Simulation summary

[r2SCAN+D3(BJ)] Bi₃S₃O₂ in I4/mmm, +2.4% (001) biaxial strain: theoretical lowest direct bandgap = 0.509 eV
[DFT-HSE06] Cu3PS4 in I-42m: theoretical lowest direct bandgap = 2.268 eV, directionally averaged hole effective mass (harmonic mean) = 0.473 mₑ
[HSE03] monoclinic ZrO₂ in P2₁/c, under an applied pressure of 5 GPa: theoretical lowest direct bandgap = 5.183 eV; vs experimental value: ZrO2 (monoclinic, P21/c) at ambient pressure: smallest direct gap 5.3 eV (electron energy loss spectroscopy)
[HSE03] Pb₃ZnSTe₂Se in Pm, uniaxial strain ∥ [001]: -2.4%: theoretical lowest direct bandgap = 1.105 eV
[DFT-HSE06] LiTl₄Br₃I₂ in C2/m: theoretical lowest direct bandgap = 3.339 eV, directionally averaged hole effective mass (harmonic mean) = 0.737 mₑ, Hill shear modulus = 5.31 GPa, Young's modulus E in the Hill approximation = 13.48 GPa, ν (Hill average) = 0.269, polycrystalline longitudinal sound velocity = 1.732 km s⁻¹
[DFT-HSE06] Mg₂Pb₂SnS₅ in R3m, uniaxial strain ∥ [0001]: +1.2%: theoretical lowest direct bandgap = 1.308 eV, strain energy Es = 0.825 meV/atom, uniaxial stress (tension positive) = 0.988 GPa
[mTASK] BaLaCl₅ in C2/c: theoretical lowest direct bandgap = 5.585 eV
[mBJ] ordered AlP₀.₅As₀.₅ in P4̄m2, under an applied pressure of 4 GPa: theoretical lowest direct bandgap = 2.147 eV
[SCAN] Mg2InSbO6 in R3: theoretical lowest direct bandgap = 3.072 eV
[DFT-PBEsol] CuAl₂AsS₂ in I4̄m2, in the unit cell of CuAl₂AsSe₂: theoretical lowest direct bandgap = 0.486 eV
[HISS+SOC] AlSiP in P3m1: theoretical lowest direct bandgap = 3.078 eV
[vdW-DF2] Hg2Zn3SSe4 in R3m, on the lattice of Cd2Zn3SSe4 (remark: doubtful: the gap is so narrow that the bands may be crossed or inverted): theoretical lowest direct bandgap = 0.069 eV